Se<sub>4</sub>O<sub>9</sub> (space group #148), (0001) biaxial strain, ε = -3% | r2SCAN+D3(BJ) | ⟨σ<sub>∥</sub>⟩ (tension positive): -4.632 GPa
Ge6SSeTe4 (space group P3m1), -2% biaxial strain in the (0001) plane | r2SCAN+rVV10 | cell length a: 3.987 angstrom | c: 21.75 angstrom | crystallographic density D<sub>x</sub>: 5.864 g/cm^3 | nearest-neighbor distance averaged over all atoms: 2.707 angstrom | shortest Te–neighbor distance in the first coordination shell: 2.760 angstrom | maximum distance from Te to its first-shell neighbors: 2.765 angstrom
Ti<sub>2</sub>Se (space group #194), cell parameters taken from Zr<sub>2</sub>Se | DFT-PBEsol | electronic density of states near the Fermi level (within about 0.2 eV): 0.921 states/eV per atom
NaLa<sub>2</sub>RbTe<sub>4</sub> (space group #10) | DFT-PBEsol | mean atomic volume: 37.1 Å^3/atom
Pd<sub>2</sub>GeSi (space group #225) | SCAN+rVV10 | electronic density of states near the Fermi level (within about 0.2 eV): 0.352 states/eV per atom | average v<sub>F</sub>: 8.969 10⁵ m/s
SrNiZnGe2 (space group I4mm) | DFT-PBEsol | electronic density of states near the Fermi level (within about 0.2 eV): 0.459 states/eV per atom | isotropic shear modulus μ (Hill approximation): 32.82 GPa | modulus of elasticity (Hill average): 86.14 GPa | elastic stiffness coefficient c<sub>11</sub>: 111.9 GPa | elastic stiffness coefficient c<sub>12</sub>: 53.37 GPa | elastic stiffness coefficient c<sub>13</sub>: 59.57 GPa
YSH (space group P-6m2), +0.8% biaxial strain in the (11-20) plane | DFT-PBEsol | mean atomic volume: 14.7 Å^3/atom
Li<sub>3</sub>Al (space group #225) | AM05 | electronic density of states near the Fermi level (within about 0.2 eV): 0.411 states/eV per atom | average v<sub>F</sub>: 8.094 10⁵ m/s
B20 manganese monosilicide (space group #198), (001) biaxial strain, ε = +0.75% | DFT-PBEsol (remark: without LO-TO splitting) | highest phonon wavenumber at q = 0 (without LO–TO splitting): 474 cm-1; vs observed: unstrained MnSi (P213): highest zone-centre phonon 452 cm⁻¹ (single crystal, 17 K, Raman scattering)
Ba<sub>4</sub>As<sub>2</sub>HBr (space group #166) | DFT-r2SCAN | E<sub>form</sub>: -1.48 eV atom⁻¹
Al<sub>3</sub>N<sub>2</sub>Sb (space group #156) | DFT-r2SCAN | crystallographic density D<sub>x</sub>: 4.061 g/cm^3 | nearest-neighbor distance averaged over all atoms: 2.035 angstrom | cell length a: 3.099 angstrom | c: 22.69 angstrom | mean distance d<sub>avg</sub> of the 4 nearest atoms from the Sb site: 3.009 angstrom
NiAg (space group #166) | DFT-PBEsol (remark: without LO-TO splitting) | highest phonon wavenumber at q = 0 (without LO–TO splitting): 273 cm-1